When AlGaP2Te4Se4 (P1) is calculated with vdW-DF3-opt1 (remark: doubtful: it relaxed to a cell whose proportions differ from the given one's by over 8%), the volume is 28.3 Å³ per atom.

We ran PBEsol on Ba3SrSn2O8 (Cm, #8) and found that its volume is 15.9 Å³ per atom.

When Ti3V2C5 (C2/m, #12) is calculated with r2SCAN, the volume is 9.6 Å³ per atom.

We ran r2SCAN on TiVO3 (P21/m, #11) and found that its volume is 10.2 Å³ per atom.

We ran PBEsol on Ti2CO (I41/amd) and found that its volume is 9.7 Å³ per atom.

We ran LDA on In4GaBAs6 (Pm, #6) and found that its volume is 23.7 Å³ per atom.

When Sr3SSe2 (P-3m1, #164) is calculated with PBEsol, the volume is 28.7 Å³ per atom.

When Hf3C2N (C2/m) is calculated with r2SCAN, the volume is 12.1 Å³ per atom.

We ran PBEsol on Ag2Al2STe3 (C2, #5) and found that its volume is 27.3 Å³ per atom.

We ran HISS on cubic BaF2 (Fm-3m) and found that its volume is 19.8 Å³ per atom. Measurements on BaF2 (Fm-3m) find a volume of 19.86 Å³/atom (diffraction).

We ran PBEsol on Fe4SeS5 (C2) and found that its volume is 13.5 Å³ per atom.

We ran optB88-vdW on Hf2Te3Se5 (Pm, #6) and found that its volume is 28.2 Å³ per atom.

We ran PBEsol on InAlTe3 (P21/c, #14) and found that its volume is 33.3 Å³ per atom.

When WTiSiC3 (P3m1, #156) is calculated with PET-OMat-S (machine-learned potential), the volume is 12.3 Å³ per atom.

When AuAg (Pmma) is calculated with MACE-MPA-0 (machine-learned potential), the volume is 18.0 Å³ per atom.

We ran HSE06 on Pd4BiP (Cm, #8) and found that its volume is 16.9 Å³ per atom.

When InGa2Al2As5 (Cm, #8) is calculated with PET-MAD-S 1.6 (machine-learned potential), the volume is 19.5 Å³ per atom.

We ran LAK on AlGaSi2O6 (P31m, #157) and found that its volume is 11.5 Å³ per atom.

When In2GeO (Fdd2, #43) is calculated with SevenNet-l3i5 (machine-learned potential), the volume is 23.6 Å³ per atom.

We ran rev-vdW-DF2 on Y2CI2 (R-3m, #166) and found that its volume is 26.6 Å³ per atom.

We ran r2SCAN on RhBi4 (P4/nbm, #125) and found that its volume is 27.4 Å³ per atom.

We ran r2SCAN on Cu3Ag3Sn2 (Pmm2, #25) and found that its volume is 16.6 Å³ per atom.

When Mg6Si2SO (C2/m) is calculated with PBEsol, the volume is 17.7 Å³ per atom.

We ran HISS on Ni2AgSn4 (C2/m, #12) and found that its volume is 19.5 Å³ per atom.